## rock-salt CdS
DFT (PBEsol) results
remark: without LO-TO splitting
ω<sub>max</sub>(Γ): 147 cm⁻¹
experimental value: CdS (F-43m): highest zone-centre phonon = 246 cm⁻¹ (film, 4.1 nm, 100 K, in situ resonant Raman)